crystal  space group  system  functional  result  measured
cadmium tungsten sulfide (CdW2S7)  C2  -  r²SCAN+rVV10  net magnetic moment 0.00 μB per atom  -
SrCl2  P-421m  -  HSE06  computed least direct gap 6.63 eV  SrCl2 (Fm-3m): band gap 7.5 eV (Cl K and L2)
Hf2Br6Cl  P-1  (001) surface, against: TiO2  r²SCAN+rVV10  semilocal ionisation energy 4.74 eV; semilocal electron affinity 4.25 eV  -
Ba4FNTe2  P4mm  -  r²SCAN+rVV10  computed band gap 0.34 eV  -
potassium lithium beryllium sulfide (KLiBeS2)  I-4m2  -  r²SCAN  net magnetic moment 0.00 μB per atom  -
sodium titanium chloride (Na2TiCl6)  P-31m  -  HSE06  computed band gap 3.36 eV  -
HN2RbSi  Cmce  -  r²SCAN+rVV10  formation energy -0.84 eV per atom  -
Nb2O4BrCl  P-1  -  r²SCAN+rVV10  net magnetic moment 0.00 μB per atom  -
threefold-coordinated N next to Nb in 2 nm HfO2 on 1.17 nm SiO2 with a +0.2 V dipole  -  -  VASP (HSE06 single points, Freysoldt)  log10 of the threshold drift in mV -0.896; log10 of the gate leakage in A/cm² -2.66; log10 of the telegraph noise in µV 1.95  -
SrGeTeO6  P312  -  r²SCAN+rVV10  formation energy -2.03 eV per atom  -
Ba2CaO6  Immm  -  r²SCAN+rVV10  density 5.13 g/cm³; energy above competing phases 66 meV/atom; cohesive energy 4.76 eV/atom  -
CsCl-type CoTi  -  -  r²SCAN  largest atomic moment 1.41 μB; magnetisation 0.39 T; size of the spin polarisation at Fermi level 66 %; lead of parallel spins over the best other order 84 meV per magnetic atom  -